1. hexagonal NaNi3S3 (P63/m): r2SCAN+rVV10 volume per atom 15.8 Å³ per atom
2. stannite-type Cu2CdSnTe4: r2SCAN+rVV10 volume per atom 29.7 Å³ per atom
3. monoclinic Th2Cu7Ga3 (P2/m): r2SCAN volume per atom 16.0 Å³ per atom
4. tetragonal Zn2SiTe4 (I-4): HSEsol volume per atom 28.6 Å³ per atom
5. orthorhombic CaLaCr2O6 (Pmn21): r2SCAN+U volume per atom 11.2 Å³ per atom
6. tetragonal CuCd2GaSe4 (I-42m): r2SCAN volume per atom 25.2 Å³ per atom
7. rhombohedral WTe2 (R3m): HSE06+D3 volume per atom 23.2 Å³ per atom
8. double perovskite Sr2NdTaO6: r2SCAN volume per atom 14.8 Å³ per atom; vs lab value: volume = 14.67 Å³/atom (diffraction)
9. orthorhombic LaCoAl4 (Pmma): r2SCAN volume per atom 18.1 Å³ per atom; vs lab value: volume = 18.40 Å³/atom (diffraction)
10. Mg2ZnO3 (Immm): HSE06 volume per atom 9.4 Å³ per atom
11. TlScCr2O8 (C2/m): r2SCAN+U volume per atom 16.7 Å³ per atom
12. FeVMoO7 (P-1): r2SCANh volume per atom 14.2 Å³ per atom; vs lab value: volume = 14.30 Å³/atom (153 K, diffraction)
13. CuAu-type NaBi: r2SCAN+rVV10 volume per atom 27.6 Å³ per atom
14. Sc4Pt2In5 (Pbam): r2SCAN volume per atom 21.2 Å³ per atom
15. tetragonal MgRuSn4 (I4/mcm): r2SCAN volume per atom 21.7 Å³ per atom; vs lab value: volume = 21.21 Å³/atom (diffraction)
16. rhombohedral SbSiTe3 (R-3): vdW-DF-cx volume per atom 31.3 Å³ per atom
17. trigonal InAl2As3 (P3m1): r2SCANh volume per atom 24.5 Å³ per atom
18. Ir3Cu (Pm-3m): r2SCAN volume per atom 13.7 Å³ per atom
19. TaNi4P2 (P42/mnm): r2SCAN+rVV10 volume per atom 11.4 Å³ per atom
20. orthorhombic GeS (Cmc21): r2SCAN+rVV10 volume per atom 21.4 Å³ per atom; vs lab value: GeS (Pnma): volume = 20.48 Å³/atom (diffraction)
21. tetragonal perovskite BaTiO3: HSE06 volume per atom 12.9 Å³ per atom; vs lab value: volume = 12.86 Å³/atom (diffraction)
22. monoclinic TiV5C4 (C2/m): r2SCAN volume per atom 10.5 Å³ per atom
23. orthorhombic Ag2CuPTe4 (Pmn21): HSEsol volume per atom 27.8 Å³ per atom
24. ScTa4C4 (I4/m): r2SCAN volume per atom 12.5 Å³ per atom
25. orthorhombic SrSnO3 (Pnma): HSE06 volume per atom 13.2 Å³ per atom; vs lab value: volume = 13.13 Å³/atom (diffraction)
26. tetragonal Pt4Si (P4/nmm): r2SCAN+rVV10 volume per atom 15.2 Å³ per atom
27. orthorhombic DyNi2In (Pmma): r2SCAN+rVV10 volume per atom 17.2 Å³ per atom
28. 6H-Ba3InRu2O9: r2SCAN volume per atom 14.1 Å³ per atom; vs lab value: volume = 14.11 Å³/atom (diffraction)
29. tetragonal CaMg3SiN4 (I41/a): HSE06 volume per atom 12.0 Å³ per atom; vs lab value: volume = 12.18 Å³/atom (293 K, diffraction)
30. TlCuHfS3 (Cmcm): r2SCAN+rVV10 volume per atom 20.9 Å³ per atom
31. orthorhombic ordered Sn0.5Ge0.5O2 (Cmmm): HSE06 volume per atom 10.6 Å³ per atom
32. tetragonal NiZr2N2 (I4/mmm): PBEsol volume per atom 11.8 Å³ per atom